With r2SCAN meta-GGA, we obtain for a disordered solid solution of PdxPt1−xSi (x = 0.5) (Pnma) a volume per atom of 14.9 Å³/atom. With r2SCAN+rVV10, we obtain for TiSe3 (P2_1/m) a volume per atom of 21.8 Å³/atom. Calculations on BiSe2 (C2/m) with r2SCAN+rVV10 yield a volume per atom of 30.2 Å³/atom. With r2SCAN+rVV10, we obtain for a disordered solid solution of InxCa1−xTe (x = 0.233) (Fm-3m) a volume per atom of 31.7 Å³/atom. Calculations on a disordered solid solution of AlSb1−xNx (x = 0.073) (F-43m) with r2SCAN+rVV10 yield a volume per atom of 27.2 Å³/atom. With r2SCAN meta-GGA, we obtain for Ga2MnMo3C2 (P3m1) a volume per atom of 12.8 Å³/atom. Calculations on a disordered solid solution of (FexGa1−x)2O3 (x = 0.375) (R-3c) with r2SCAN+U yield a volume per atom of 9.9 Å³/atom. Calculations on Mn23C6 (Fm-3m) with r2SCAN meta-GGA yield a volume per atom of 10.4 Å³/atom. Measurements on it find a volume of 10.25 Å³/atom (298 K, diffraction). Calculations on a disordered solid solution of MoSTe (P6_3/mmc) with r2SCAN+rVV10 yield a volume per atom of 22.3 Å³/atom. Calculations on TiAt2 (P-3m1) with r2SCAN+rVV10 yield a volume per atom of 36.1 Å³/atom. Calculations on a random alloy of MgSi0.75Ge0.25N2 (Pna21) with r2SCAN meta-GGA yield a volume per atom of 10.9 Å³/atom. Calculations on a disordered solid solution of Ca2Ge0.125Si0.875O4 (Pnma) with r2SCAN meta-GGA yield a volume per atom of 13.8 Å³/atom. Calculations on a disordered solid solution of ScNiPdSn (Fm-3m) with r2SCAN meta-GGA yield a volume per atom of 16.3 Å³/atom. Calculations on a disordered solid solution of CaIrxPt1−xO3 (x = 0.25) (Cmcm) with r2SCAN meta-GGA yield a volume per atom of 11.4 Å³/atom. Calculations on a disordered solid solution of BixEu1−xVO4 (x = 0.25) (I4_1/amd) with r2SCAN meta-GGA yield a volume per atom of 14.0 Å³/atom. With r2SCAN meta-GGA, we obtain for a disordered solid solution of (VxNb1−x)2B3 (x = 0.25) (Cmcm) a volume per atom of 9.7 Å³/atom. Calculations on Ge4P3 (R-3m) with r2SCAN+rVV10 yield a volume per atom of 18.0 Å³/atom. With r2SCAN meta-GGA, we obtain for a disordered solid solution of Hf5Ge2.25Sn0.75 (P6_3/mcm) a volume per atom of 19.7 Å³/atom. Calculations on Te2SO7 (Pmn2_1) with r2SCAN+rVV10 yield a volume per atom of 13.7 Å³/atom. Experimentally, it has a volume of 14.33 Å³/atom (diffraction). Calculations on a disordered solid solution of HgxPb1−xTe (x = 0.758) (F-43m) with r2SCAN+rVV10 (remark: The cell didn't keep the structure that is given, since its atoms moved up to 2.1 Å from their sites, the atoms of one kind of site moved 0.51 Å together and it was strained by 8%, so its values are those of a distorted form; The semilocal gap was 0.20 eV narrower at other k-points than at the end members' valleys, so the gap is too wide by about that) yield a volume per atom of 34.6 Å³/atom. Calculations on Ru2Te3Se (Pm) with r2SCAN+rVV10 yield a volume per atom of 23.1 Å³/atom. Calculations on a disordered solid solution of Ti2Al0.5Ga0.5C (P6_3/mmc) with r2SCAN meta-GGA yield a volume per atom of 13.7 Å³/atom. Calculations on a disordered solid solution of CoGa1−xZrx (x = 0.5) (Pm-3m) with r2SCAN meta-GGA yield a volume per atom of 14.0 Å³/atom. With r2SCAN meta-GGA, we obtain for B1 BaO a volume per atom of 21.3 Å³/atom.